DFT results

rhombohedral KDyS2 (space group R-3m, No. 166) / r2SCAN+rVV10 / atomic volume 25.4 Å3/atom [experiment: volume 25.68 Å³/atom (294 K, diffraction)]
Cu2MgSnTe4 (space group I-42m), carriers: electrons / HSE06 with spin-orbit coupling where it matters, over all directions / conduction-band effective mass 0.19 m₀
rhombohedral Ca2Zn15Al2 (space group R-3m, No. 166) / r²SCAN / K0 80 GPa
Y4Ga2O9 (space group P21/c) / G0W0 from r2SCAN (with r2SCAN's spin-orbit coupling added) / computed direct QP gap (G₀W₀+SOC) 6.03 eV / lowest direct bandgap relative to the fundamental bandgap (one-shot GW with spin-orbit interaction) 0.00 eV
Na6ZnO4 (space group P63mc) / r²SCAN / shear modulus 30 GPa / elastic modulus (E) 79 GPa
Ca16SnGe15N32 (space group I-4) / r2SCANh / atomic volume 13.2 Å3/atom
CdZn4Se5 (space group I-4m2) / HSE06+D3 / computed smallest valence-to-conduction band separation at the same k-point 2.22 eV / computed band gap with SOC 2.09 eV / density ρ 5.49 g/cm³ / formation energy with respect to competing phases 8 meV atom⁻¹ [experiment: Cd0.2Zn0.8Se (alloy, zincblende, F-43m): band gap 2.37 eV (film, 300 K, spectroscopic ellipsometry)]
monoclinic Bi6O8S (space group C2/m, No. 12) / HSE06 / computed smallest valence-to-conduction band separation at the same k-point 2.24 eV / computed band gap with SOC 1.64 eV / density ρ 7.87 g/cm³ / formation energy with respect to competing phases 92 meV atom⁻¹
monoclinic ScHf5N4 (space group C2/m, No. 12), Cu_i center / r²SCAN / interstitial copper binding energy -1.84 eV / ΔV on adding one Cu atom 14.2 Å³ / change in total magnetic moment of the cell on adding one Cu atom 0.00 μB
PrAsO3 (space group P21/c) / HSE06 (remark: 4f levels left out) / computed smallest valence-to-conduction band separation at the same k-point 4.57 eV
Y2TlPb3 (space group Cmmm) / r²SCAN / formation energy per atom -0.48 eV per atom
trigonal Sr9Sn3N2 (space group P-3m1, No. 164) / r²SCAN / density ρ 4.45 g/cm³ / formation energy with respect to competing phases -21 meV atom⁻¹ / atomization energy per atom 3.33 eV per atom / total DOS at the Fermi energy 0.49 per eV per atom
orthorhombic MoPt2 (space group Immm, No. 71) / r²SCAN / formation energy per atom -0.39 eV per atom
Y3AlO6 (space group Cmc21) / r2SCAN+rVV10 / atomic volume 12.9 Å3/atom
rhombohedral La2AgAl3(0001) slab (space group R-3m, No. 166) / the study of adsorption in HSE06+D4 (starting from r2SCAN's structures) / ΔE_ads(OH) at the HSE06-D4 level -1.76 eV / Cl adsorption energy (HSE06+D4) -2.58 eV / HSE06-D4 adsorption energy of Cl relative to that of OH -0.82 eV
trigonal Ca4Ta2O9 (space group P-3c1, No. 165) / HSE06 / formation energy per atom -3.15 eV per atom